Ca2PbO4 (calcium plumbate) (Pbam) / HSE (remark: without LO-TO splitting) / ω_max(Γ): 582 cm^-1
TiSnO4 (P2/c) / GGA-PBEsol (remark: without LO-TO splitting) / ω_max(Γ): 748 cm^-1
KLi2F3 (P-62m) / r2SCAN+rVV10 (remark: without LO-TO splitting) / ω_max(Γ): 635 cm^-1
ZrO2 (Pca21) / r²SCAN (remark: without LO-TO splitting) / ω_max(Γ): 724 cm^-1 [measured: ZrO2 (monoclinic, P21/c): highest zone-centre phonon 753 cm⁻¹ (powder, Raman spectroscopy)]
Cs2TeO4 (cesium tellurate) (C2/m) / r²SCAN (remark: without LO-TO splitting) / ω_max(Γ): 788 cm^-1
LaCuOS (P4/nmm) / r²SCAN (remark: without LO-TO splitting) / ω_max(Γ): 469 cm^-1
NaBaLuF6 (I-4) / r²SCAN (remark: without LO-TO splitting) / ω_max(Γ): 499 cm^-1
TaWO5I (Cm) / r2SCAN+rVV10 (remark: without LO-TO splitting) / ω_max(Γ): 1002 cm^-1
RbCaBi (P4/nmm) / r2SCAN+rVV10 (remark: without LO-TO splitting) / ω_max(Γ): 193 cm^-1
BiAuO2 (C2/m) / r²SCAN (remark: without LO-TO splitting) / ω_max(Γ): 633 cm^-1
Pb4MgIn2O8 (P-1) / r²SCAN (remark: without LO-TO splitting) / ω_max(Γ): 572 cm^-1
KAgTe (P4/nmm) / r2SCAN+rVV10 (remark: without LO-TO splitting) / ω_max(Γ): 138 cm^-1